compound & space group & system & functional & remark & result & experiment \\
\hline
MnTaGe$_4$ & No. 12 & - & PBEsol & - & mean density of states in a window of roughly ±0.2 eV centred on E$_F$ 0.383 states/eV per atom; spin polarization near the Fermi level 8.96 %; maximum spin magnetic moment on a single atom 1.333 μ_B & - \\
Bi$_2$S$_3$ & No. 166 & sheet, 3 layers & rev-vdW-DF2 & - & conduction band minimum below the vacuum level 5.57 eV & - \\
wurtzite InN & - & (10$\bar{1}$0) slab, 9.3 Å film & PBEsol+D3 & - & E$_{surf}$ 1.55 J/m² & - \\
CdZnMgO$_3$ & No. 8 & - & PBEsol & - & hole eff. mass (directional harmonic avg.) 0.623 m₀; mixing energy relative to MgZn$_2$O$_3$ and MgCd$_2$O$_3$ in the Cm structure 5.872 meV atom⁻¹ & - \\
Al$_3$CuNiPt & No. 99 & (110) slab, 6.3 Å film & r²SCAN & - & mean density of states in a window of roughly ±0.2 eV centred on E$_F$ 0.357 states/eV per atom & - \\
TiSi & No. 65 & (100) slab, 9.1 Å film & PBE & - & workfunction 3.89 eV & - \\
MoWS$_4$ & No. 51 & sheet, 2 layers & PBE & - & calculated VBM–CBM gap 1.18 eV & MoWS4 (alloy, P63/mmc): band gap 2.2 eV (1 layer, 300 K, scanning tunnelling spectroscopy) \\
TaVC$_2$ & No. 166 & neutral vacancy on the vanadium sublattice, 28-atom cell & rVV10 & - & mean density of states in a window of roughly ±0.4 eV centred on E$_F$ 0.385 states/eV per atom & - \\
InSbSeTe$_2$ & No. 160 & sheet, 2 layers & HSE06@PBE & - & calculated lowest direct bandgap 0.878 eV & - \\
B$_2$AlP$_2$As & No. 156 & (11$\bar{2}$0) slab, 7.0 Å film & HSE06 & - & conduction band minimum below the vacuum level 4.38 eV & - \\
zinc-blende AlP & F-43m & (110) surface, 7.7 Å film & PBEsol & - & E$_{surf}$ 0.99 J/m² & - \\
ZrGeTe$_4$ & No. 36 & (110) slab, 7.7 Å film & PBE & - & mean nearest-neighbour distance 2.737 angstrom; film thickness (nucleus to nucleus) 7.535 angstrom; shortest interatomic distance 2.580 angstrom & - \\
zinc-blende GaP & F-43m & (110) surface, 11.5 Å film & PBE+D3 & - & conduction band minimum below the vacuum level 4.16 eV & electron affinity 3.74 eV ((110) face, photoemission ionisation energy less the band gap) \\
AlGaAs$_2$ & No. 8 & - & PBE & - & calculated VBM–CBM gap 1.13 eV & - \\
Zn$_3$Cd$_2$MgO$_6$ & No. 8 & neutral interstitial O, 36-atom cell & HSE03 & - & calculated widest band gap in the vicinity of the Fermi level 2.024 eV; calculated occupied-unoccupied gap 2.024 eV & - \\
SD-Li$_2$PNO$_2$ & - & Ge incorporated on the P sublattice, 1 in 6 & PBEsol & - & unit-cell parameter a 9.103 angstrom; b-axis lattice constant 5.429 angstrom; c 4.776 angstrom; ⟨d$_{NN}$⟩ (dopant site, 4-fold coordination) 1.791 angstrom; volumetric strain based on volume per atom 2.944 % & - \\
PbGeCSi & No. 156 & - & LDA & - & K$_0$ 92 GPa & - \\
SnNiCu$_2$ & No. 63 & (001) slab, 8.7 Å film & PBE & - & E$_{surf}$ 0.98 J/m² & - \\
ZnCdMg$_2$O$_4$ & No. 6 & - & SevenNet-l3i5 (machine-learned potential) & - & K$_0$ 111 GPa & - \\
GeSnSi$_2$O$_8$ & No. 47 & - & PBE & - & calculated density 5.383 g cm⁻³; mean nearest-neighbour distance 1.847 angstrom; unit-cell parameter a 2.886 angstrom; b-axis lattice constant 6.297 angstrom; c 6.374 angstrom; mean Si–neighbor distance (6 nearest neighbors) 1.866 angstrom & - \\
AlInSeTe & No. 156 & sheet, 3 layers & PBE0@PBE & doubtful & conduction band minimum below the vacuum level 4.33 eV & - \\
Cu$_4$Co & No. 12 & (100) slab, 11.0 Å film & WC & doubtful: it includes the strain energy of another functional's geometry & E$_{surf}$ 2.38 J/m² & - \\
alpha-Ga$_2$O$_3$ & - & (0001) slab, 9.0 Å film & rVV10 & - & calculated lowest direct bandgap 2.843 eV & bulk Ga2O3 (corundum, R-3c): smallest direct gap 5.32 eV \\
In3Ga2Sb5 & R3m & - & PBEsol & doubtful & mean density of states in a window of roughly ±0.4 eV centred on E$_F$ 0.062 states/eV per atom & - \\
In & Fm-3m & - & PBEsol & - & mean density of states in a window of roughly ±0.4 eV centred on E$_F$ 0.471 states/eV per atom & - \\
NbTaNaKO$_6$ & No. 47 & - & PBEsol & - & calculated density 5.744 g cm⁻³; mean nearest-neighbour distance 2.146 angstrom; unit-cell parameter a 3.966 angstrom; b-axis lattice constant 5.610 angstrom; c 5.612 angstrom; mean K–neighbor distance (12 nearest neighbors) 2.813 angstrom & - \\
PdSe2 & Pa-3 & (001) surface, 6.3 Å film & PBE & - & mean nearest-neighbour distance 2.489 angstrom; film thickness (nucleus to nucleus) 4.842 angstrom; shortest interatomic distance 2.458 angstrom & - \\
Sc$_3$ZrB$_2$C$_4$ & No. 38 & - & r²SCAN & - & mean density of states in a window of roughly ±0.4 eV centred on E$_F$ 0.290 states/eV per atom; mixing energy relative to Sc$_2$BC$_2$ and Zr$_2$BC$_2$ in the I4/mmm structure -12.82 meV atom⁻¹ & - \\
Mo & - & (110) film, about 9 Å thick, with Fe for the outermost Mo & revPBE & - & mean density of states in a window of roughly ±0.2 eV centred on E$_F$ 1.035 states/eV per atom; spin polarization near the Fermi level -19.95 %; maximum spin magnetic moment on a single atom 2.650 μ_B & - \\
Ba2TiRuO6 & P4/mmm & Bi substituting for Ti, 1 in 4 & PBE & doubtful & substitution energy E$_{sub}$ 7.75 eV & - \\
SnO & No. 31 & sheet, 1 layer & LDA & doubtful & conduction-band effective mass 0.41 m₀ & - \\
ZrSnSi2SO7 & Cm & - & PBE & - & atomic volume 13.1 Å³ per atom & - \\